Simulation summary

SrCuO2 (Cmmm) | DFT (PBEsol) | Debye temperature from elastic constants 396.2 K
rhombohedral SbInF6 (R-3), under biaxial strain of -2.25% in the (0001) plane | GLLB-SC | theoretical electronic band gap 5.09 eV
orthorhombic BTO, applied [001]–[010] shear of +3.6% | HSE06 hybrid DFT | mean nearest-neighbour (NN) spacing 2.044 Å | shortest Ti nearest-neighbour distance 1.805 Å | distance from titanium to the furthest atom in its first coordination sphere 2.323 Å
cubic Li2PdAl (F-43m) | PET-OMat-S (machine-learned potential) | atomic volume 14.2 Å3/atom [observed: volume 13.72 Å³/atom (diffraction)]
YCuZnAl2 (I4mm) | PET-OMat-S (machine-learned potential) | bulk modulus 83 GPa
MoSn2S5Se (Cm) | HSE06 hybrid DFT | theoretical lowest direct band-gap energy E_dir 0.371 eV
tetragonal Na4SeO5 (I4), in the unit cell of Na4TeO5 | mBJ | average electron effective mass 1.13 m_e
trigonal Sr3Nb2TiO9 (P-3m1) | HSE06 hybrid DFT | theoretical electronic band gap 0.00 eV
hexagonal YTlSeTe (P-6m2) | HSE06 hybrid DFT | a-axis lattice constant 4.284 Å | lattice parameter c 16.04 Å | volumetric mass density 6.511 g/cm³ | mean nearest-neighbour (NN) spacing 3.068 Å
Xe (P63/mmc) | r2SCAN+D3(BJ) | average electron effective mass 0.40 m_e
tetragonal PbSnO2Br2 (P4mm) | rev-vdW-DF2 | average DOS within approximately ±0.2 eV of the Fermi level 0.512 states/eV per atom
rhombohedral Ca2AuO2Cl (R-3m), under biaxial strain of +1% in the (0001) plane | MS0 | atomic volume 19.5 Å3/atom